Computed values

We ran r2SCAN, against HSE06's band edges on a vacant O site (VO) in lead zirconate (PbZrO3) [Amm2, orthorhombic] and found that its oxygen vacancy donor level below the conduction band minimum is 0.86 eV, its trap depth of the deepest defect level, relative to the nearest band edge is 0.86 eV and its acceptor ionization energy ΔEA from the valence band edge is 3.48 eV.
When a (2 1 1)-oriented Cu3 Ir1 Y4 surface [Im-3m, cubic] is calculated with r²SCAN, the work function is 3.04 eV.
When Au1 Ca3 N1 [Pm-3m, cubic] is calculated with r2SCAN+rVV10, the average volume per atom is 21.9 Å³ per atom. In the lab, Au1 Ca3 N1 (Pm-3m) shows a volume of 22.42 Å³/atom (diffraction).
We ran r2SCAN+rVV10 on a (21-30)-oriented Ru1 Sb3 Th5 surface [P63/mcm, hexagonal] and found that its work function is 3.64 eV.
We ran r2SCANh on Ca8Ge7PO24 [P-1] and found that its net spin moment is 0.00 μB/atom.
We ran r²SCAN on N1 Sn3 Zr5 [P63/mcm, hexagonal] and found that its ρ is 7.67 g/cm3, its energy above the lowest-energy combination of other phases is -14 meV/atom, its atomisation energy per atom is 5.73 eV atom⁻¹ and its Fermi-level density of states is 0.50 per eV per atom.
We ran r²SCAN on Bi16 O56 Ti15 W1 [P-1, triclinic] and found that its ρ is 7.55 g/cm3, its energy above the lowest-energy combination of other phases is 59 meV/atom and its atomisation energy per atom is 5.46 eV atom⁻¹.
We ran r²SCAN on Ba4 Pd3 [C2/m, monoclinic] and found that its ρ is 5.76 g/cm3, its energy above the lowest-energy combination of other phases is 16 meV/atom, its atomisation energy per atom is 3.44 eV atom⁻¹ and its Fermi-level density of states is 0.40 per eV per atom.
We ran r2SCAN+rVV10 on Ge1 In32 P31 [P-43m, cubic] and found that its net spin moment is 0.00 μB/atom.
We ran r²SCAN on Au2 O4 Sr1 [I41/a, tetragonal] and found that its ΔEf is -1.24 eV atom⁻¹.
We ran an optimally tuned hybrid (PBE-based, with a spin-orbit correction) on Be1 Se4 Zn3 [I-42m, tetragonal] and found that its calculated optimally tuned hybrid-functional separation between the lowest direct gap and the fundamental gap is 0.00 eV.
We ran r²SCAN on a (2 1 1)-oriented half-Heusler LiMgBi surface and found that its surface energy per unit area is 0.59 J m⁻².
We ran r²SCAN on a (0 0 1)-oriented Pt2 Ta1 surface [Immm, orthorhombic] and found that its work function is 5.24 eV.
When Ni2PtCu [P4/mmm] is calculated with r²SCAN, the net spin moment is 0.42 μB/atom.
When the (211) surface of LaMg8Al4 [I4/mmm] is calculated with r²SCAN, the surface energy per unit area is 0.85 J m⁻².
When a (1 0 1)-oriented Bi3 In5 surface [I4/mcm, tetragonal] is calculated with RPBE, the surface energy per unit area is 0.15 J m⁻².